First-principles data

With PBEsol+SOC, we obtain for NaMnO₂ (sodium manganese dioxide) (P1̄, no. 2) (with the lattice vectors of AgMnO₂) a theoretical electronic band gap of 0.00 eV.
With TM, we obtain for KTiTe₂ (R3m, no. 160) an atomic volume of 29.1 Å³/atom.
Calculations on GaAlSTeSe (P1) with M06 yield a theoretical electronic band gap of 3.64 eV.
With DFT-r2SCAN, we obtain for ZrPo (P6₃/mmc, no. 194) a Hill shear modulus of 49.90 GPa, an isotropic Young's modulus in the Voigt–Reuss–Hill (VRH) scheme of 124.3 GPa, a second-order elastic constant C11 of 126.8 GPa, a second-order elastic constant C12 of 42.14 GPa, a second-order elastic constant C13 of 62.69 GPa and a second-order elastic constant C33 of 156.5 GPa.
With HSE06+D3(BJ), we obtain for ordered InTe₀.₅Se₀.₅ (P3̄m1, no. 164) (remark: doubtful: it includes the strain energy of another functional's geometry) a formation energy of -0.46 eV/atom.
With DFT (LDA), we obtain for hexagonal tungsten carbide (P6̄m2, no. 187) a K_0 of 429 GPa. Experiment gives WC (P-6m2) a bulk modulus of 383 GPa (ceramic, hot-pressed, 2.8 wt% W2C, about 1% porosity).
With DFT-PBEsol, we obtain for Sn5C4Si (Cm) an atomic volume of 17.8 Å³/atom.
Calculations on ZrVN₂ (P3m1, no. 156) (+1% (0001) biaxial strain) with DFT-PBEsol yield an atomic volume of 10.2 Å³/atom.
With DFT-HSE06, we obtain for HfPd₂In (P4/mmm, no. 123) a formation energy of -0.81 eV/atom.
With evGW@r2SCAN, we obtain for cinnabar-type mercury selenide (P3₂21, no. 154) (shear strain of +1.2% between the [112̄0] and [11̄00] directions) a theoretical electronic band gap of 1.70 eV. As measured, unstrained HgSe (F-43m) has a band gap of 0.0 eV (zero-gap material).
Calculations on W₆PtAl (Pm3̄, no. 200) with DFT-HSE06 yield a theoretical electronic band gap of 0.00 eV.
Calculations on a freestanding sheet of ordered Hf₀.₈Zr₀.₂Se₂ (+0.75% equibiaxial in-plane strain) with DFT-r2SCAN yield a theoretical min. direct gap of 1.655 eV.
With DFT-r2SCAN, we obtain for BaCu2O3 (Cmmm) an average DOS within approximately ±0.2 eV of the Fermi level of 0.291 states/eV per atom.
Calculations on Pb8S5Se3 (C2/m) (C2/m order with 38% unlike pairs) with DFT-PBEsol yield an E − E(Cm order, 42% unlike pairs) of -0.806 meV atom⁻¹.
Calculations on ZnSiSb2 (Pna21) with PET-OMAD-S (machine-learned potential) yield a formation energy of 0.05 eV/atom.
With DFT-PBEsol, we obtain for Mg₂CdHgSeTe₃ (Pm, no. 6) a formation energy of -0.59 eV/atom.
With DFT-PBEsol, we obtain for UReB₃ (P6₃/mmc, no. 194) an atomic volume of 11.1 Å³/atom. Experiment gives it a volume of 11.40 Å³/atom (diffraction).
Calculations on Y2MnZrS6 (R3) (spins up-up-down) with PBEsol+U yield a largest atomic spin magnetic moment of 4.475 μB and an energy relative to the ferromagnetically initialized state of -3.052 meV per Mn atom.
With PET-OMat-S (machine-learned potential), we obtain for AgAuNiIn (P3m1, no. 156) a second-order elastic constant C44 of 35.75 GPa, a ν_VRH of 0.396, a longitudinal acoustic velocity (polycrystalline average) of 3.252 km/s, a transverse elastic wave velocity in the polycrystal of 1.348 km/s and a Θ_D (elastic) of 174.8 K.
Calculations on MgBi₂O₄ (C2/m, no. 12) (at 4.5 GPa) with DFT-PBEsol yield a m_h* (harmonic average over directions) of 0.839 m₀.
Calculations on CSe₂ (carbon diselenide) (Cmce, no. 64) with rVV10 yield an atomic volume of 27.8 Å³/atom.
With DFT-PBEsol, we obtain for NiPd₂CuSn₄ (C2/m, no. 12) (uniaxially strained by -2.4% along [001]) an atomic volume of 18.5 Å³/atom.
Calculations on TiV₁₅ (Pm3̄m, no. 221) with PET-OMat-S (machine-learned potential) yield a second-order elastic constant C11 of 220.2 GPa, a second-order elastic constant C12 of 126.9 GPa and a second-order elastic constant C44 of -0.45 GPa.
Calculations on K₂TaBr₆ (Fm3̄m, no. 225) (uniaxially strained by +2.4% along [110]) with MACE-MPA-0 (machine-learned potential) yield an atomic volume of 34.7 Å³/atom.
With RPA@r2SCAN, we obtain for TaAu (Cmme, no. 67) a formation energy of -0.08 eV/atom.
With DFT-r2SCAN, we obtain for Ti₂Ta₂CoAl₇ (Imm2, no. 44) (-0.5% (001) biaxial strain) a theoretical electronic band gap of 0.00 eV.
With DFT-r2SCAN, we obtain for Ca₄In₄AsP₃ (Pm, no. 6) a density of 4.208 g cm⁻³, an average nearest-neighbor distance of 2.726 angstrom, a lattice parameter a of 7.238 angstrom, a b-axis lattice constant of 4.606 angstrom, a lattice parameter c of 9.321 angstrom and a β (conventional cell) of 90.46 deg.
Calculations on TaRu (P4/mmm, no. 123) (uniaxially strained by -1.5% along [001]) with DFT-PBEsol yield a power reflection coefficient at 589 nm of 51.98 %, a refractive index at 589 nm of 4.163, an extinction coefficient at 589 nm of 2.832, a refractive index at 193 nm of 1.340 and an extinction coefficient at 193 nm of 3.224.
With vdW-DF-cx, we obtain for Sc2CoGaGe (C2/m) (-3% uniaxial strain along [100]) an average DOS within approximately ±0.2 eV of the Fermi level of 0.657 states/eV per atom.
With DFT-HSE06, we obtain for Sc₂S₃ (scandium(III) sulfide) (Fddd, no. 70) (uniaxially strained by +0.8% along [001]) a longest Sc–X distance (X = first-shell neighbor) of 2.622 angstrom and a mean ε_trans of -0.182 %.
With optB88-vdW, we obtain for HfSeTe (I2₁2₁2₁, no. 24) a formation energy of -0.77 eV/atom.
Calculations on LiNbCoAl (F4̄3m, no. 216) (-2.4% [110] uniaxial strain, lateral dimensions fixed) with WC yield a theoretical electronic band gap of 0.43 eV.